First-principles data

| Formula | Symmetry | System | measured | Theory | Result |
|---|---|---|---|---|---|
| cubic Mg4ZrSnO8 | F-43m | - | - | GGA-PBEsol | K_0 151 GPa |
| trigonal ordered W0.25Mo0.75SSe | P3m1 | +3% axial strain along [11-20] at fixed cross-section | - | PBE+D3(BJ) | strain-induced change in total energy 10.04 meV per atom; applied uniaxial stress (σ > 0 for tension) 5.702 GPa |
| Na2H3CO4F | P21/m | -2% biaxial strain in the (010) plane | - | r²SCAN | calculated band gap E_g 6.01 eV |
| Lu2Ge2O5 | P-3m1 | - | - | LDA (VWN) | average electron effective mass 0.36 mₑ |
| tetragonal YGa2InN4 | I-4m2 | - | - | PET-MAD-S 1.6 (machine-learned potential) | E_f -0.50 eV/atom |
| orthorhombic dilithium metasilicate (Li2SiO3) | Cmc2_1 | (100) in-plane biaxial strain of -0.8% | - | DFT-LDA | average electron effective mass 0.57 mₑ |
| marcasite-type ruthenium diarsenide | Pnnm | - | - | WC | K_0 167 GPa |
| tetragonal Pd3PtNiSi5 | P4mm | - | - | GGA-PBE | calculated density 8.557 g/cc; nearest-neighbor distance averaged over all atoms 2.599 Å; lattice constant a 3.039 Å; lattice parameter c 15.00 Å; mean first-shell distance ⟨R⟩ for the Pd site 2.720 Å |
| tetragonal ordered Hf0.5Zr0.5O2 | P-4m2 | (001) in-plane biaxial strain of -0.5% | - | GW (G0W0 from LDA) | calculated minimum direct band gap 6.198 eV |
| trigonal ordered Ge0.125Si0.875C | P3m1 | - | - | GGA-PBE | atomic volume 10.7 A^3/atom |
| rhombohedral ordered In0.5Ga0.5Bi | R3m | (0001) in-plane biaxial strain of +1.6% | - | LAK | atomic volume 39.3 A^3/atom |
| EuNi2Ge2 | I4/mmm | - | a = 4.144, c = 10.15 Å (ThCr2Si2-type tetragonal, 300 K, quoted from earlier experiment) | GGA-PBE | lattice constant a 4.135 Å; lattice parameter c 10.06 Å; calculated density 8.007 g/cc; nearest-neighbor distance averaged over all atoms 2.545 Å |